compound  space group  case  observed  method  remark  result
rhombohedral barium lutetium oxide (Ba<sub>3</sub>Lu<sub>4</sub>O<sub>9</sub>)  #146  +1.5% [1-100] uniaxial strain  unstrained Ba3Lu4O9 (R3): a = 6.03, c = 24.753 Å  DFT (r2SCAN)  -  cell length a 6.058 Å; unit-cell edge length c 24.81 Å; D<sub>calc</sub> 8.018 g/cm^3; mean nearest-neighbour distance 2.274 Å; smallest first-neighbour distance of barium 2.692 Å; longest Ba–X distance (X = first-shell neighbor) 2.769 Å
V4GaGe  P4/mmm  +1% biaxial strain in the (001) plane  -  DFT (r2SCAN)  -  cell length a 3.184 Å; unit-cell edge length c 8.137 Å; D<sub>calc</sub> 6.966 g/cm^3; mean nearest-neighbour distance 2.597 Å; smallest first-neighbour distance of vanadium 2.571 Å; longest V–X distance (X = first-shell neighbor) 3.184 Å
Mg2InN  P63/mmc  -  -  DFT (r2SCAN)  -  cell length a 3.212 Å; unit-cell edge length c 15.22 Å; D<sub>calc</sub> 4.334 g/cm^3; mean nearest-neighbour distance 2.392 Å
orthorhombic CuNCO  #63  -  -  HSE06+D3  doubtful: two programs disagree under rVV10  cell length a 4.093 Å
hexagonal intermetallic Ti<sub>2</sub>AgPdGa<sub>2</sub>  #187  under 12 GPa  -  DFT-PBEsol  -  cell length a 4.307 Å; unit-cell edge length c 5.324 Å; D<sub>calc</sub> 8.727 g/cm^3; mean nearest-neighbour distance 2.524 Å; average Ag-site bond length (11 nearest neighbors) 2.709 Å
PbCd3Se3Te  Pmm2  -  -  DFT (r2SCAN)  -  cell length a 4.479 Å; b-axis lattice constant 9.154 Å; unit-cell edge length c 6.440 Å; D<sub>calc</sub> 5.716 g/cm^3; mean nearest-neighbour distance 2.716 Å; smallest first-neighbour distance of selenium 2.647 Å
rhombohedral HgGaSbTe  #160  -  -  DFT (r2SCAN)  -  cell length a 4.451 Å; unit-cell edge length c 22.32 Å; D<sub>calc</sub> 6.759 g/cm^3; mean nearest-neighbour distance 2.684 Å; average bond length from Sb to its 4 closest atoms 2.705 Å
orthorhombic Si<sub>3</sub>CSn<sub>2</sub>  #44  -  -  DFT (r2SCAN)  -  cell length a 3.895 Å; b-axis lattice constant 3.770 Å; unit-cell edge length c 16.87 Å; D<sub>calc</sub> 4.475 g/cm^3; mean nearest-neighbour distance 2.277 Å; average bond length from C to its 4 closest atoms 2.191 Å
tetragonal intermetallic NiCuSn<sub>4</sub>  #123  -  -  DFT (r2SCAN)  -  cell length a 4.463 Å; unit-cell edge length c 6.357 Å; D<sub>calc</sub> 7.830 g/cm^3; mean nearest-neighbour distance 2.726 Å; smallest first-neighbour distance of copper 2.761 Å; longest Cu–X distance (X = first-shell neighbor) 2.761 Å
trigonal ordered Ga<sub>0.25</sub>Al<sub>0.75</sub>N  #156  -  -  DFT (r2SCAN)  -  cell length a 3.125 Å; unit-cell edge length c 10.07 Å; D<sub>calc</sub> 4.028 g/cm^3; mean nearest-neighbour distance 1.899 Å; smallest first-neighbour distance of gallium 1.925 Å; longest Ga–X distance (X = first-shell neighbor) 1.970 Å
trigonal Sn<sub>3</sub>Pt<sub>2</sub>S<sub>8</sub>Se<sub>2</sub>  #156  -0.5% [11-20] uniaxial strain  -  r2SCAN+D3(BJ)  -  cell length a 3.642 Å; unit-cell edge length c 28.56 Å; D<sub>calc</sub> 5.893 g/cm^3; mean nearest-neighbour distance 2.512 Å; smallest first-neighbour distance of platinum 2.407 Å; longest Pt–X distance (X = first-shell neighbor) 2.486 Å
monoclinic ordered Sn<sub>0.25</sub>Ge<sub>0.75</sub>Se<sub>0.75</sub>Te<sub>0.25</sub>  #6  biaxial ε<sub>∥</sub> = -0.8%, (001) plane  -  r2SCAN+rVV10  -  cell length a 4.689 Å; b-axis lattice constant 3.915 Å; unit-cell edge length c 11.17 Å; D<sub>calc</sub> 5.677 g/cm^3; mean nearest-neighbour distance 2.618 Å; smallest first-neighbour distance of germanium 2.543 Å
cubic iridium germanide (IrGe)  #198  -  -  DFT-PBEsol  -  cell length a 4.865 Å; D<sub>calc</sub> 15.28 g/cm^3; mean nearest-neighbour distance 2.553 Å
orthorhombic Mg<sub>2</sub>ZnSSe<sub>2</sub>  #44  -  -  DFT (r2SCAN)  -  cell length a 4.051 Å; b-axis lattice constant 12.29 Å; unit-cell edge length c 5.751 Å; D<sub>calc</sub> 3.527 g/cm^3; mean nearest-neighbour distance 2.434 Å; average bond length from Mg to its 4 closest atoms 2.531 Å
K2RbBiF6  R3  -  -  DFT (r2SCAN)  -  cell length a 6.645 Å; unit-cell edge length c 16.21 Å; D<sub>calc</sub> 3.911 g/cm^3; mean nearest-neighbour distance 2.383 Å; smallest first-neighbour distance of potassium 2.601 Å; longest K–X distance (X = first-shell neighbor) 2.724 Å
tetragonal intermetallic Rh<sub>3</sub>CuAl<sub>2</sub>  #123  -  -  DFT (r2SCAN)  -  cell length a 2.967 Å; unit-cell edge length c 8.879 Å; D<sub>calc</sub> 9.052 g/cm^3; mean nearest-neighbour distance 2.543 Å; average bond length from Cu to its 14 closest atoms 2.742 Å